First-principles data

According to PET-OMAD-S (machine-learned potential), Ti$_{4}$WC$_{5}$ in R$\bar{3}$m, no. 166 (+2% (10$\bar{1}$0) biaxial strain) has a volume of 10.2 Å³/atom.

At the optB88-vdW level, Zn in I$\bar{4}$3d, no. 220 shows a volume of 15.5 Å³/atom. In experiments on Zn (P63/mmc), the volume is 15.21 Å³/atom (diffraction).

According to DFT-LDA, GeBi$_{4}$Te$_{7}$ in P$\bar{3}$m1, no. 164 has a volume of 31.1 Å³/atom.

According to DFT-LDA, GeGa$_{2}$Te$_{4}$ in R3m, no. 160 (-0.8% (0001) biaxial strain) has a volume of 25.6 Å³/atom.